Simulation summary

r²SCAN+rVV10 run on Bi2SO5 (C2) finished: computed band gap = 2.3 eV
GW (G₀W₀@r²SCAN) run on BCNF4 (Pnma) finished: computed band gap = 12.6 eV
r2SCAN run on In2SiO3 (Cmc21) finished: computed band gap = 0.8 eV
HSE06 run on Be6P3N (P1) finished: computed band gap = 1.6 eV
G0W0 with spin-orbit coupling run on Bi4TeS5 (C2/m) finished: computed band gap = 0.4 eV
r2SCAN run on CaMnO3 (Cmcm) finished: computed band gap = 1.6 eV [lab value: CaMnO3 (Pnma): optical gap 1.55 eV (at room temperature, from the onset of optical conductivity)]
HSE06 run on Se4Br2 (C2) finished: computed band gap = 1.3 eV
HSE06 run on MgAl6As4Te4 (F-43m) finished: computed band gap = 2.3 eV